Computed values

According to r²SCAN+rVV10, Ca2PbCl6 (P-62m) has an enthalpy of formation of -2.31 eV/atom.

At the r²SCAN+rVV10 level, AgBiTe2 (P3m1) (nonmagnetic calculation) shows a mean atomic volume of 32.4 A^3/atom. Experiment gives AgBiTe2 (P-3m1) a volume of 29.89 Å³/atom (diffraction).

At the HSE level, TlSO2Cl (P21) shows a theoretical VBM–CBM gap of 3.76 eV.

At the HSE level, V2O5 (I41) shows a theoretical VBM–CBM gap of 4.41 eV. As measured, V2O5 (Pmmn) has a band gap of 2.1 eV.